Formula & Symmetry & Case & lab value & Functional & Remark & Volume per atom [Å³/atom] \\
\hline
Cs2InBiBrCl5 & I4mm & -0.75% uniaxial strain along [001] & - & PBE & - & 38.7 \\
Li2TiMoO6 & R3 & - & - & PBEsol & - & 10.0 \\
HfTiGe$_2$ & Pmma & (001)-plane biaxial strain: -1.5% & - & MACE-MPA-0 (machine-learned potential) & doubtful & 17.3 \\
SrZrO$_3$ & Imma & - & SrZrO3 (Pnma): volume = 13.79 Å³/atom (diffraction) & SevenNet-l3i5 (machine-learned potential) & - & 14.4 \\
Ta3Nb5N8 & Imm2 & -1.2% uniaxial strain along [001] & - & PET-OMAD-S (machine-learned potential) & - & 10.4 \\
Sn$_4$SiGeAs$_8$ & Pm & - & - & r2SCAN & - & 28.8 \\
TaCrCN & Pmm2 & - & - & PBEsol & - & 9.5 \\
NbSnS2Se2 & P2/m & - & - & PBE+D3(BJ) & - & 22.5 \\
MnFeO2 & I41/amd & - & - & PBEsol & - & 9.9 \\
CdZn$_3$S$_4$ & P3m1 & - & - & Stillinger-Weber (force field) & - & 21.0 \\
Ni$_4$MnFe$_3$ & I4/mmm & - & - & PBE & - & 11.5 \\
CoPdCu & P-3m1 & +0.75% biaxial strain in the (0001) plane & - & EAM (force field) & - & 13.0 \\
MoAs$_2$ & I4/mmm & - & MoAs2 (C2): volume = 16.77 Å³/atom (diffraction) & rev-vdW-DF2 & - & 16.6 \\
GeSi$_4$ & R3m & under uniaxial strain of -0.75% in the [11-20] direction & - & PBEsol & - & 20.4 \\
TiNi2Al & Fm-3m & - & - & r2SCAN & - & 12.5 \\
Cd$_2$AsCl & P3m1 & - & - & PET-OMAD-S+D3(BJ) (machine-learned potential) & - & 27.3 \\
Mg$_3$CdZn$_4$O$_8$ & Pm & - & - & MACE-MPA-0 (machine-learned potential) & - & 12.8 \\
Nb$_3$W$_2$Si$_3$ & P6$_3$/mcm & - & - & PBE & - & 15.7 \\
Pb$_2$TiMnO$_6$ & P4/mmm & - & - & SevenNet-l3i5 (machine-learned potential) & - & 12.3 \\
WAl$_2$ & I4$_1$/amd & under an applied pressure of 4 GPa & - & PBE & - & 14.9 \\
Na$_3$Ag$_2$V$_2$F$_{13}$ & C2/m & - & - & PBE+U & - & 13.2 \\
clinoenstatite (MgSiO3) & P21/c & - & volume = 10.46 Å³/atom (diffraction) & PET-OMAD-S (machine-learned potential) & - & 10.5 \\
Au$_4$CuAgSn$_6$ & P3m1 & - & - & PET-MAD-S 1.6 (machine-learned potential) & - & 22.3 \\
Pb2HfSnO6 & Pmm2 & - & - & r2SCAN & - & 14.0 \\
Fe3NiB4 & Cm & - & - & PBE & - & 8.0 \\
Ga4C & P-43m & at 2 GPa & - & r2SCAN & - & 15.4 \\
NaLi$_7$O$_4$ & P-43m & - & - & PET-OMat-S (machine-learned potential) & - & 9.1 \\
Ru7Co & Amm2 & -0.5% uniaxial strain along [001] & - & GFN1-xTB (tight binding) & - & 13.5 \\
Ge4Si & C2/m & -1.6% biaxial strain in the (100) plane & - & Tersoff (force field) & - & 21.5 \\
HgS & P3121 & at 2 GPa & HgS (P3221) at ambient pressure: volume = 23.55 Å³/atom (diffraction) & SevenNet-0 (machine-learned potential) & - & 21.8 \\
KLaZrTiO$_6$ & P2/m & - & - & PBE & - & 13.3 \\
In3Cu5O4 & Cm & -2% biaxial strain in the (010) plane & - & SevenNet-0 (machine-learned potential) & - & 15.9 \\